[MACE-MPA-0 (machine-learned potential)] Ba2FeCd in No. 160: elastic tensor component C44 = 3.40 GPa, Γ-point frequency of the computational cell's topmost phonon branch = 165.2 cm^-1, Poisson's ratio (Voigt–Reuss–Hill average) = 0.305, longitudinal sound velocity v_l (polycrystalline) = 2.070 km s⁻¹, v_t (polycrystal) = 1.096 km s⁻¹, elastic Debye temperature θ_D = 105.0 K
[PBEsol] magnesium hexafluorostannate in No. 12: conduction-band effective mass = 0.65 m0
[AM05] FePtNi in No. 107, ε_biax = +0.8% in the (110) plane: average DOS within approximately ±0.2 eV of the Fermi level = 0.820 states/eV per atom, mean Fermi velocity ⟨v_F⟩ = 3.937 10⁵ m/s, spin polarization near the Fermi level = -50.45 %, max. atomic spin moment m_s = 2.872 Bohr magnetons
[r2SCAN+D3(BJ)-ATM] In6NP2As3 in P3m1: formation enthalpy = -0.21 eV per atom
[PBEsol] Ga2AlP2As in No. 156: volume per atom = 21.0 A^3/atom
[PBEsol] barium diselenide in No. 12: volume per atom = 30.0 A^3/atom; vs measured: BaSe2 (C2/c): volume = 33.10 Å³/atom (diffraction)
[PBEsol] InAlGa2Sb3As in No. 6: formation enthalpy = -0.10 eV per atom
[r²SCAN] PbSi5C6 in No. 21: conduction-band effective mass = 0.37 m0
[PBEsol] Zn3Sn2SiP6 in No. 5, same cell size and shape as Zn3SiGe2P6 (remark: without LO-TO splitting): top zone-centre optical mode = 529 cm^-1
[HSE06] MgLu3N in No. 221: average DOS within approximately ±0.2 eV of the Fermi level = 0.549 states/eV per atom
[HSE06] YGaH6 in No. 166, same cell size and shape as YRhH6: computed energy band gap = 0.00 eV
[SOGGA11] Ga7PSb6 in No. 119 (remark: doubtful: the gap is so narrow that the bands may be crossed or inverted): computed smallest valence-to-conduction band gap at the same k-point = 0.089 eV
[r2SCAN50] ScBiSe3 in No. 11: volume per atom = 28.9 A^3/atom
[BEEF-vdW] TiCoSi in No. 129: volume per atom = 13.3 A^3/atom
[MACE-MPA-0 (machine-learned potential)] PbGe2Si5 in No. 25: incompressibility = 67 GPa
[HSE06] Zr3ScCd4 in I4mm: elastic tensor component C33 = 105.6 GPa, elastic tensor component C44 = 70.86 GPa, Poisson's ratio (Voigt–Reuss–Hill average) = 0.270, longitudinal sound velocity v_l (polycrystalline) = 4.361 km s⁻¹, v_t (polycrystal) = 2.449 km s⁻¹, elastic Debye temperature θ_D = 288.7 K
[PBEsol] Li2ZnBrCl3 in No. 8: Hill-averaged shear modulus G_H = 6.84 GPa, Hill Young's modulus E_H = 17.99 GPa, Γ-point frequency of the computational cell's topmost phonon branch = 366.1 cm^-1, mixing enthalpy with respect to P-42m Li2ZnBr4 and P-42m Li2ZnCl4 = 1.123 meV per atom, Poisson's ratio (Voigt–Reuss–Hill average) = 0.315, longitudinal sound velocity v_l (polycrystalline) = 3.077 km s⁻¹
[HSE06+D3(BJ)] SbS2 in C2/m: volume per atom = 21.6 A^3/atom
[PBEsol] Sn3Ge2Si in P3m1: computed energy band gap = 0.00 eV
[r2SCAN+SOC] AuAgZnIn in No. 216: formation enthalpy = -0.08 eV per atom
[PBEsol] Ac3LuO4Se2 in Cm: formation enthalpy = -3.03 eV per atom
[PBEsol+SOC] HfNbCS in No. 187: average DOS within approximately ±0.2 eV of the Fermi level = 0.343 states/eV per atom
[LDA] WZnAl2 in I4/mmm: volume per atom = 14.2 A^3/atom
[TM] IrRu in C2/m: average DOS within approximately ±0.4 eV of the Fermi level = 0.961 states/eV per atom, ΔH_mix from the P63/mmc end members Ru and Ir = -78.31 meV per atom
[optB88-vdW] GeSc2Te4 in R3m: volume per atom = 30.0 A^3/atom
[vdW-DF2] ordered Ta0.25Nb0.75Mo in No. 25: average DOS within approximately ±0.2 eV of the Fermi level = 1.111 states/eV per atom
[vdW-DF3-opt1] Pd7Te in No. 225: average DOS within approximately ±0.2 eV of the Fermi level = 1.368 states/eV per atom, Hill-averaged shear modulus G_H = 34.34 GPa, Hill Young's modulus E_H = 96.77 GPa, elastic tensor component C11 = 198.7 GPa, elastic tensor component C12 = 166.7 GPa, elastic tensor component C44 = 56.96 GPa
[WC] Au2AgZn in No. 123, external pressure of 16 GPa: average DOS within approximately ±0.2 eV of the Fermi level = 0.255 states/eV per atom, mean Fermi velocity ⟨v_F⟩ = 12.22 10⁵ m/s
[MS0] AgMn2InTe4 in No. 121, ε_biax = -1.5% in the (001) plane: volume per atom = 31.8 A^3/atom
[r2SCAN+D3(BJ)] zirconium monotelluride in No. 129, ε_biax = -2.4% in the (001) plane: lowest zone-center optical phonon frequency (negative if imaginary) = 75.24 cm^-1
[AK13] Rb2GaF5 in No. 123, same cell size and shape as K2GaF5: mean clamped-ion dielectric constant = 1.900, zero-frequency electronic refractive index (directional average) = 1.379, optical anisotropy Δn (n_e − n_o) = 0.025
[r²SCAN] LaGe5 in No. 71: volume per atom = 21.2 A^3/atom